Simulation summary

We ran GFN1-xTB (tight binding) on InGa$_2$Al$_3$P$_6$ (P-4m2, #115) (pressure: 1.5 GPa) and found that its average volume per atom is 22.0 Å3/atom.
When AuGeAs$_2$ (C2/m, #12) (pressure: 20 GPa) is calculated with r2SCAN+SOC, the average volume per atom is 16.8 Å3/atom.
We ran GGA-PBEsol on MnCu$_4$In (F-43m, #216) ([110] axis strained uniaxially by +2%) and found that its average volume per atom is 13.5 Å3/atom.
We ran GGA-PBEsol on ScCoAl$_5$ (P4/mmm, #123) and found that its average volume per atom is 15.8 Å3/atom.
We ran HSEsol on ZrPtCoZn (I-4m2, #119) and found that its average volume per atom is 15.2 Å3/atom.
We ran HSE06 hybrid DFT on AuAg4In (P3m1) and found that its average volume per atom is 18.7 Å3/atom.
When rhombohedral LiNbO$_3$ (R3c, #161) (ε$_{biax}$ = -0.5% in the (0001) plane) is calculated with PET-OMat-S+D3(BJ) (machine-learned potential), the average volume per atom is 10.6 Å3/atom. Measurements on unstrained LiNbO3 (R3c) find a volume of 10.63 Å³/atom (293 K, diffraction).
When B2 CoFe (ε$_{biax}$ = -1% in the (111) plane) is calculated with EAM (force field), the average volume per atom is 11.2 Å3/atom. Experimentally, unstrained CoFe (Pm-3m) has a volume of 11.66 Å³/atom (diffraction).
When ScHf2B6 (P6/mmm) is calculated with r2SCAN meta-GGA, the average volume per atom is 9.9 Å3/atom.
When InGa$_3$Te$_2$S$_2$ (P3m1, #156) (pressure: 3 GPa) is calculated with rVV10, the average volume per atom is 25.9 Å3/atom.
We ran SevenNet-0 (machine-learned potential) on Nb$_2$IrPd (P4/mmm, #123) and found that its average volume per atom is 16.4 Å3/atom.
We ran TPSS on MgAs2O6 (P-31m) (-0.8% uniaxial strain along [11-20]) and found that its average volume per atom is 10.2 Å3/atom.